Benchmark for C4H6I2N2Zn (Cmcm)

Volume
- calculated, HSE06+D3: 17.67 Å³/atom
- calculated, LDA: 15.54 Å³/atom
- calculated, HSE06+D3(BJ): 16.75 Å³/atom
- calculated, r²SCAN+D3(BJ)-ATM: 17.01 Å³/atom
- calculated, MACE-MPA-0+D3(BJ) (machine-learned potential): 17.47 Å³/atom
- calculated, r²SCAN+rVV10: 16.64 Å³/atom
- calculated, r²SCAN+D3(BJ): 16.87 Å³/atom
- calculated, rVV10: 16.75 Å³/atom
- calculated, SevenNet-0+D3(BJ) (machine-learned potential): 15.99 Å³/atom
- calculated, vdW-DF3-opt2: 16.59 Å³/atom
- lab: 17.37 Å³/atom (220 K, diffraction)